Computed values

## ordered Al1.5Ga0.5NAs in #35
DFT-PBEsol results
lowest ω_opt(Γ) (< 0 if imaginary): 100.7 1/cm

## MgTaNi2 in #123
DFT-r2SCAN results
near-Fermi-level density of states (DOS, window half-width ≈ 0.2 eV): 0.502 states/eV per atom
Fermi velocity averaged over the Fermi surface: 4.329 10⁵ m/s
G_VRH: 55.86 GPa
polycrystalline Young's modulus (Hill): 144.6 GPa
C11: 195.0 GPa
C12: 113.7 GPa

## Zr3MoRu2Si3 in Amm2
HSEsol results
mean atomic volume: 15.6 Å^3/atom

## titanite-type CaGe2O5 in C2/c
MACE-MPA-0+D3(BJ) (machine-learned potential) results
formation enthalpy: -2.34 eV per atom

## Zr3CoNi2Ga3 in P-62m, on the lattice of Zr3CoNi2Al3
BEEF-vdW results
calculated E_gap: 0.00 eV

## Ta2NbSi2 in #127
MS-PBEl results
near-Fermi-level density of states (DOS, window half-width ≈ 0.2 eV): 0.587 states/eV per atom

## YPdZn2Al in #44
DFT-r2SCAN results
near-Fermi-level density of states (DOS, window half-width ≈ 0.2 eV): 0.484 states/eV per atom
G_VRH: 25.19 GPa
polycrystalline Young's modulus (Hill): 69.47 GPa
VRH Poisson's ratio: 0.379
speed of sound (longitudinal, polycrystalline): 4.477 km/s
polycrystalline shear wave velocity: 1.976 km/s

## GaAl2Te3 in #12
DFT (LDA) results
effective mass of electrons: 0.23 mₑ

## lead(II) oxide in #62, under biaxial strain of -2% in the (100) plane
DFT (LDA) results
calculated minimum direct band gap: 1.796 eV
experimental value: unstrained PbO (P4/nmm): smallest direct gap 2.84 eV (300 K, optical absorption)

## Au2MgSiS4 in #31
DFT-PBEsol results
static k value: 12.2

## SrPtZnSi2 in #22
DFT-HSE06 results
near-Fermi-level density of states (DOS, window half-width ≈ 0.4 eV): 0.282 states/eV per atom

## BeLi2Br4 in #121
M06-SX results
calculated E_gap: 6.55 eV

## TlAsF4 in #5
vdW-DF3-opt2 results
mean atomic volume: 18.7 Å^3/atom

## LiBeAs in P63mc
PET-OMAD-S (machine-learned potential) results
C44: 61.08 GPa
VRH Poisson's ratio: 0.157
speed of sound (longitudinal, polycrystalline): 6.200 km/s
polycrystalline shear wave velocity: 3.953 km/s
Debye characteristic temperature from elastic data: 547.6 K

## CsK2Au3 in P4/mmm, on the lattice of CsRb2Au3
DFT-PBEsol results
remark: doubtful: the gap is so narrow that the bands may be crossed or inverted
calculated minimum direct band gap: 1.222 eV

## Au4SnPbSb4 in #12
DFT-HSE06 results
mean atomic volume: 24.5 Å^3/atom

## ZnSc2InN in #123
DFT-PBEsol results
remark: doubtful
orientationally averaged unscreened plasma frequency: 3.495 eV
c-axis unscreened plasma energy: 3.343 eV
ρλ product along [001]: 27.08 10⁻¹⁶ Ω m²

## Cs2SrCdCl6 in #225
DFT-PBEsol results
remark: doubtful: two programs disagree under PBEsol
hole effective mass (harmonic mean over directions): 1.757 mₑ

## zinc-blende GaAs in F-43m
N12-SX results
mean atomic volume: 23.1 Å^3/atom
experimental value: volume 22.59 Å³/atom (diffraction)

## MoCu6Al in #123
DFT-PBEsol results
near-Fermi-level density of states (DOS, window half-width ≈ 0.2 eV): 0.364 states/eV per atom
C11: 295.5 GPa
C12: 43.35 GPa
C13: 149.8 GPa
C33: 222.0 GPa
C44: 96.61 GPa

## HfTi3Ga4Sb4 in I4mm
OFR2 results
near-Fermi-level density of states (DOS, window half-width ≈ 0.4 eV): 0.770 states/eV per atom

## HfMoN in #129
LAK results
mean atomic volume: 13.5 Å^3/atom

## ordered Mg0.25Cd0.75S in #215
DD-PBE0 results
calculated minimum direct band gap: 2.974 eV

## SrPtGe3 in #107, +3.6% strain along the [001] axis, no transverse cell relaxation
DFT-r2SCAN results
mean nearest-neighbour distance: 2.692 Å
d_min(Pt–first shell): 2.526 Å
largest Pt–ligand distance in the first coordination shell: 2.533 Å

## MnZn2CoSe4 in #111, uniaxial [001] strain of +0.75%
DFT-HSE06 results
maximum local spin moment: 4.416 Bohr magnetons
strain-induced change in total energy: 0.196 meV atom⁻¹
σ (uniaxial, tension positive): 0.351 GPa

## Sc2Ni2Sn in #71
DFT-PBEsol results
formation enthalpy: -0.61 eV per atom

## ordered InSb0.25P0.75 in #8
DFT-r2SCAN results
highest zone-center phonon frequency of the computed cell: 311.5 1/cm
formation energy referenced to the P63mc phases of InSb and InP: 46.35 meV atom⁻¹

## WTiAl10 in #149
HISS results
mean atomic volume: 15.4 Å^3/atom

## LiBa4CuC2O10 in #121
r2SCAN+D3(BJ) results
remark: doubtful: it includes the strain energy of another functional's geometry
formation enthalpy: -2.37 eV per atom

## SrAg4Zn in #187
DFT-HSE06 results
mean atomic volume: 21.8 Å^3/atom

## ordered In0.75Ga0.25 in #139
DFT-r2SCAN results
mean atomic volume: 24.2 Å^3/atom

## Cd3Nd in #225
DFT-r2SCAN results
remark: not the ground state
near-Fermi-level density of states (DOS, window half-width ≈ 0.4 eV): 1.284 states/eV per atom
spin polarization around the Fermi energy: 72.23 %
maximum local spin moment: 3.505 Bohr magnetons